Simulation summary

At the HSE06 level, Si(CN2)2 (Pn-3m) shows a calculated band gap of 5.56 eV. According to HSE06, α-beryllium dichloride has a calculated band gap of 7.88 eV. According to optB86b-vdW, Li₁₈Cu₅Cl₁₅ (Amm2) has a calculated band gap of 0.00 eV. According to optB86b-vdW, WI₂F₆ (Fmmm) has a calculated band gap of 0.00 eV. At the HSE06 level, GaAlTeO₆ (P4₂nm) shows a calculated band gap of 3.84 eV. According to HSE06, Pb₂ThO₄ (P-3m1) has a calculated band gap of 3.48 eV. At the DD-r2SCANH with spin-orbit coupling level, lithium metaantimonate (Pnna) shows a calculated band gap of 5.76 eV. According to HSE06, AgTiI₅ (I-4) has a calculated band gap of 1.64 eV. According to HSE06, NaAlWO₅ (Cc) has a calculated band gap of 4.74 eV. At the HSE06 level, trirubidium arsenide (P6₃/mmc) shows a calculated band gap of 0.39 eV. At the HSE06 level, K2PdC2 (P-3m1) shows a calculated band gap of 2.27 eV. Experiment gives it an optical gap of 2.55 eV (at the absorption edge's inflection point, at an unstated temperature, by diffuse reflectance, on a powder). According to r2SCAN+rVV10, PtPbBi (Fmmm) has a calculated band gap of 0.00 eV. According to r2SCAN+rVV10, BaSnS₂ (P2₁/c) has a calculated band gap of 2.02 eV. As measured, BaSnS2 (P21/c) has a band gap of 2.4 eV (monoclinic). According to PBE0, K₂NbO₃(OH) (Cm) has a calculated band gap of 4.38 eV. At the HSE06 level, monoclinic zinc tungsten oxide shows a calculated band gap of 4.40 eV. At the HSE06 level, K₂TiO₂F₂ (Fmm2) shows a calculated band gap of 3.66 eV.